First-principles data

Compound, Symmetry, Theory, Result, lab value
hexagonal Ti4InGaN2, "P-6m2, No. 187", r2SCAN meta-GGA, Re(ε) at 633 nm 5.5; imaginary part of the dielectric constant at a wavelength of 633 nm 24, -
monoclinic K2PbHgO4, "P2/m, No. 10", r2SCAN meta-GGA, n(K 3p) per atom summed over filled states 5.9; band center ε_3p − E_VBM of occupied K states -12.92 eV; n(Pb 6s) per atom summed over filled states 1.0; band center ε_6s − E_VBM of occupied Pb states -7.30 eV; n(Pb 6p) per atom summed over filled states 0.9; band center ε_6p − E_VBM of occupied Pb states -3.45 eV, -
V2CuGa, Pmmm, r²SCAN with spin–orbit coupling, μ_orb of V (spins ∥ b) -0.017 μB; orbital moment of V for a-axis magnetisation -0.019 μB, -
AgMnOTe, P4/nmm, r2SCAN meta-GGA, principal component of the electric field gradient at the silver site 4.20 ×10²¹ V/m²; quadrupole asymmetry parameter for silver 0.00; principal component of the electric field gradient at the manganese site 4.04 ×10²¹ V/m²; quadrupole asymmetry parameter for manganese 0.00; Mn quadrupolar coupling magnitude 32.2 MHz; highest NQR transition frequency for Mn 9.67 MHz, -
orthorhombic YSiO2N, "Cmcm, No. 63", r2SCAN meta-GGA, volume 12.9 Å3/atom, volume = 12.95 Å³/atom (diffraction)
tetragonal HfTiAuIn, "P4mm, No. 99", r2SCAN meta-GGA, Hf magnetic moment -0.04 μB; Ti magnetic moment 0.80 μB, -
RbBaCl3, R3c, r²SCAN+rVV10 shifted to the HSE06 gap, real part of the refractive index at 589 nm with the electric field perpendicular to c 1.60; nc(589 nm) 1.59, -
tetragonal CaLaAg4Si4, "P4/mmm, No. 123", r2SCAN meta-GGA, principal component of the electric field gradient at the calcium site 0.42 ×10²¹ V/m²; quadrupole asymmetry parameter for calcium 0.00; Ca quadrupolar coupling magnitude 0.419 MHz; highest NQR transition frequency for Ca 0.090 MHz; principal component of the electric field gradient at the lanthanum site 6.10 ×10²¹ V/m²; quadrupole asymmetry parameter for lanthanum 0.00, -
monoclinic Na2B2Se7, "C2/c, No. 15", r2SCAN meta-GGA, density of states effective mass for electrons 1.6 mₑ; effective density of states in the conduction band at 300 K 5.2e+19 per cm³; energy separation between the two lowest conduction bands 0.26 eV; valence-band hole effective mass 1.8 mₑ; valence-band density-of-states effective mass 2.3 mₑ; effective density of states for holes at T = 300 K 8.9e+19 per cm³, -
XA-type Fe2NiAl, -, r2SCAN meta-GGA, Ni magnetic moment 0.59 μB; Al magnetic moment -0.08 μB, -
Ba3NpNb2O9, P-3m1, r2SCAN meta-GGA, DOS at EF with SOC 0.37 per eV per atom, -
rhombohedral Bi8Rh8O27, "R3m, No. 160", HSE06 hybrid DFT, calculated band gap in the presence of spin-orbit coupling 0.00 eV, -
tetragonal BaRuInP, "P4/nmm, No. 129", HSE06 hybrid DFT, calculated electronic band gap 0.00 eV, -
triclinic C9H10Br2N2O3, "P-1, No. 2", r²SCAN+rVV10, rigidity modulus 4.1 GPa; Young's modulus of elasticity 11.1 GPa; transverse contraction ratio 0.35; density 2.07 g cm⁻³; bulk modulus (K) 11.1 GPa; universal elastic anisotropy index 6.6, -
PbHgPuBr6, P312, r²SCAN+rVV10, formation energy relative to the convex hull 144 meV per atom; cohesive energy Ec 3.00 eV atom⁻¹; density 5.92 g cm⁻³; spin-orbit-corrected formation energy per atom -1.129 eV atom⁻¹, -
tetragonal CaBi2Cu2O4Se2, "I4/mmm, No. 139", r²SCAN+rVV10, shortest Bi–O distance 2.17 Å; shortest Ca–O distance 2.42 Å; shortest Cu–Se distance 2.43 Å, -
orthorhombic La2PdSi, "Amm2, No. 38", r2SCAN meta-GGA, imaginary part of the interband dielectric function at 3 eV 11; imaginary part of the interband dielectric function at 5 eV 7.6, -
SrGe(PO4)2, C2/m, HSE06 hybrid DFT, calculated direct band gap 6.64 eV; calculated band gap in the presence of spin-orbit coupling 6.47 eV, -
orthorhombic HfAt2O7, "Cmcm, No. 63", r²SCAN shifted to the HSE06 gap, a-axis refractive index at 589 nm 2.08; real part of the refractive index for E ∥ b at 589 nm 2.48; nc(589 nm) 2.28, -
Nb2FeSi2, Immm, r2SCAN meta-GGA, reflectance at a wavelength of 450 nm 49 %; reflectance at a wavelength of 550 nm 49 %; reflectance at a wavelength of 633 nm 51 %; reflectance at a wavelength of 650 nm 52 %, -
tetragonal SrSn3Te4, "P4/mmm, No. 123", r²SCAN with spin–orbit coupling, valence-band spin splitting 0.00 meV; spin-splitting parameter α of the valence band 0.00 eV Å; spin splitting ΔCB 0.00 meV; CB spin-splitting coefficient α 0.00 eV Å, -
hexagonal indium(II) sulfide (InS), "P-6m2, No. 187", r²SCAN+rVV10, volume 26.3 Å3/atom, InS (Pnnm): volume = 23.29 Å³/atom (diffraction)
rhombohedral V2Cr2Al, "R-3m, No. 166", r2SCAN meta-GGA, density of states at the Fermi level 1.00 per eV per atom, -
Cr2GeVS6, R3, r2SCAN meta-GGA, heat of formation -0.85 eV atom⁻¹, -
cubic ZrPdAuGa, "F-43m, No. 216", r2SCAN meta-GGA, mean Zr Bader volume 13.1 Å^3; mean Pd Bader volume 19.3 Å^3; mean Au Bader volume 21.9 Å^3; mean Ga Bader volume 14.8 Å^3, -
YTaON2, P-1, r2SCAN meta-GGA, formation energy relative to the convex hull 14 meV per atom; cohesive energy Ec 7.13 eV atom⁻¹; density 8.46 g cm⁻³; spin-orbit-corrected formation energy per atom -2.232 eV atom⁻¹, -
tetragonal LaBCO (Ba2LaCu3O7), "P4mm, No. 99", r2SCAN meta-GGA, heat of formation -1.98 eV atom⁻¹, -
triclinic NiNb2Te2O10, "P-1, No. 2", r²SCAN+U, maximum sphere-projected spin moment 1.72 μB, -
monoclinic NH4Zn(HPO4)(H2PO4), "P21/c, No. 14", r²SCAN+rVV10, me* 0.54 mₑ, -
monoclinic BaAgInTe3, "P21/m, No. 11", r²SCAN+rVV10, B/G 3.68; longitudinal speed of sound 2.75 km s⁻¹; sound velocity vT (shear mode) 1.23 km s⁻¹; Debye-averaged speed of sound 1.39 km s⁻¹; T_Debye 126 K; lower limit of lattice thermal conductivity 0.27 W/(m·K), -
orthorhombic SrZn7Al5, "Imm2, No. 44", r2SCAN meta-GGA, density of states at the Fermi level 0.29 per eV per atom, -
tetragonal Sr2Mg3ZnGe4, "P-4m2, No. 115", r2SCAN meta-GGA, bulk resistivity times mean free path along the axis where the product is largest 505 ×10⁻¹⁶ Ω m², -